molybdenum monophosphide (P6̄m2); DFT-r2SCAN; bulk elastic modulus 233 GPa [observed: bulk modulus = 213 GPa (WC-type hexagonal, powder, 300 K, high-pressure synchrotron XRD)]
N₃Nb₄ (I4/mmm); DFT-r2SCAN; bulk elastic modulus 299 GPa
wolfram (Pm3̄n); DFT-r2SCAN; bulk elastic modulus 314 GPa [observed: W (bcc, Im-3m): bulk modulus = 311 GPa]
molybdenum monocarbide (P6̄m2); DFT-r2SCAN; bulk elastic modulus 365 GPa
Nb2N (P-31m); DFT-r2SCAN; bulk elastic modulus 270 GPa
tantalum disilicide (P6₂22); DFT-r2SCAN; bulk elastic modulus 196 GPa [observed: bulk modulus = 192.5 GPa (295 K, resonant ultrasound spectroscopy)]